First-principles data

Task: estimate the r²SCAN+SOC result for HfZr2TiN4 (P2/m).
Answer: D(E) averaged from about 0.4 eV below to about 0.4 eV above E_F 0.363 states/eV per atom

Q: What does BLYP give for the (110) surface of In (Fm-3m) (10.1 Å film)?
A: The surface energy γ is 0.15 J m⁻².
As measured, In (I4/mmm) has a mean surface energy of 0.63 J/m² (generally measured just below the melting point).

Task: estimate the DFT-PBE result for the (100) face of ordered W0.5Mo0.5Si2 (C2/m) (11.7 Å film) (remark: doubtful: it includes the strain energy of another functional's geometry).
Answer: surface energy γ 2.48 J m⁻²

Q: What does DFT-PBEsol give for the neutral Va_{As} defect (6-fold site) in TaAs2 (tantalum diarsenide) (C2/m) (under -0.8% of biaxial strain in the (010) plane, 36-atom cell)?
A: The average outward movement of the atoms coordinating the defect site is -0.050 Å and the largest displacement magnitude among host-lattice atoms is 0.193 Å.

Q: What does DFT-PBEsol give for VAlO3 (R-3)?
A: The maximum atom-resolved spin moment is 1.452 Bohr magnetons.

Q: What does PW91 give for Cd substituting for In in Ti2InC (P63/mmc) (1 in 8)?
A: The D(E) averaged from about 0.4 eV below to about 0.4 eV above E_F is 0.425 states/eV per atom.

Task: estimate the PET-OMat-S (machine-learned potential) result for In2GeCl3I3 (R3m).
Answer: highest phonon frequency at q = 0 for the cell used in the calculation 267.5 cm⁻¹

Task: estimate the DFT-PBE result for the (100) face of SrAl4 (I4/mmm) (4.4 Å film) (remark: doubtful).
Answer: D(E) averaged from about 0.2 eV below to about 0.2 eV above E_F 0.597 states/eV per atom

Q: What does DFT-PBE give for the (10-10) surface of Sc2VN3 (P-3m1) (13.3 Å film)?
A: The work function is 2.96 eV.

Task: estimate the DFT-PBEsol result for Pd2Au (Immm).
Answer: cell parameter a 2.793 Å, b-axis lattice constant 3.928 Å and c-axis lattice parameter 8.388 Å

Q: What does DFT-PBEsol give for TaZrCN (P4/mmm)?
A: The D(E) averaged from about 0.4 eV below to about 0.4 eV above E_F is 0.324 states/eV per atom.

Q: What does DFT-PBEsol give for an ultrathin sheet of W2Mo2Se6TeS?
A: The ⟨d_NN⟩ is 2.490 Å, the vertical distance between the top and bottom atoms is 3.614 Å, the cell parameter a is 6.547 Å, the b-axis lattice constant is 11.36 Å, the mean Te–neighbor distance (3 nearest neighbors) is 2.707 Å and the mean S–neighbor distance (3 nearest neighbors) is 2.390 Å.

Task: estimate the DFT (LDA) result for the Al_{Mn} defect in a sheet of MnBi2Te4 (1 in 4) (remark: doubtful: the moment doesn't fit the electron count, so bands are partly filled on this k-mesh).
Answer: total spin magnetic moment of the cell 14.22 Bohr magnetons and maximum atom-resolved spin moment 4.223 Bohr magnetons

Task: estimate the r²SCAN+D3(BJ) result for InTe (indium monotelluride) (P63/mmc).
Answer: formation energy per atom -0.45 eV atom⁻¹
In the lab, InTe (I4/mcm) shows a formation enthalpy of -17.2 kcal/mol (298 K).

Q: What does PET-OMAD-S (machine-learned potential) give for the W_{Nb} defect in TiNbCN (P4/mmm) (1 in 8)?
A: The substitutional energy is 1.66 eV.

Task: estimate the DFT-PBEsol result for Mn substituting for Cd in CdHgS2 (Cm) (under +0.8% of biaxial strain in the (10-10) plane, 12.5% Mn).
Answer: cell parameter a 7.059 Å, b-axis lattice constant 4.183 Å, c-axis lattice parameter 6.805 Å, ⟨d_NN⟩ (dopant site, 4-fold coordination) 2.387 Å and ΔV_atom/V_atom -0.937 %

Task: estimate the WC result for the (010) face of TiPdSi2 (Pmc21) (14.3 Å film).
Answer: work function 4.59 eV

Q: What does DFT-PBEsol give for the Sn_{Sc} defect in B1 scandium mononitride (1 in 16)?
A: The cell parameter a is 4.477 Å, the ⟨d_NN⟩ (dopant site, 6-fold coordination) is 2.240 Å and the ΔV_atom/V_atom is 0.295 %.

Task: estimate the DFT-r2SCAN result for the (110) face of diamond (carbon) (8.8 Å film, hydrogen-capped).
Answer: theoretical VBM–CBM gap 2.52 eV
In experiments on bulk C (diamond, Fd-3m), the band gap is 5.5 eV (298 K).

Task: estimate the PBE+D3 result for the N_{O} defect (site 3 of 8) in ordered Cd0.25Zn0.75O (P3m1) (1 in 24) (remark: doubtful: the moment doesn't fit the electron count, so bands are partly filled on this k-mesh).
Answer: total spin magnetic moment of the cell 0.753 Bohr magnetons and maximum atom-resolved spin moment 0.324 Bohr magnetons

Task: estimate the PBEsol+D3(BJ) result for the (11-20) face of Cd3SSeTe (P3m1) (8.8 Å film).
Answer: valence band maximum below the vacuum level 5.64 eV

Q: What does DFT-r2SCAN give for the (10-10) surface of MgZnSe2 (R-3m) (6.6 Å film)?
A: The ⟨d_NN⟩ is 2.414 Å, the film thickness measured between the outermost atomic centers is 8.430 Å and the shortest interatomic distance is 2.242 Å.

Q: What does PBE+D3 give for the (010) surface of Ga2Te3 (Cc) (19.3 Å film)?
A: The theoretical VBM–CBM gap is 0.59 eV.
Measurements on bulk Ga2Te3 (defect zincblende, F-43m) find a band gap of 1.35 eV.

Q: What does DFT-r2SCAN give for HfSn2 (P6222)?
A: The cell parameter a is 5.511 Å and the c-axis lattice parameter is 7.625 Å.
Experiment gives it a = 5.47, c = 7.599 Å (powder X-ray diffraction).